DFT results

- quadruple perovskite BiCu3Mn4O12: derived from a Pourbaix diagram (r2SCAN, with tabulated energies of ions and oxides) worst-case Pourbaix instability ΔG_pbx normalised per manganese atom (pH = 14, E = 0.6 to 1.5 V) 0.82 eV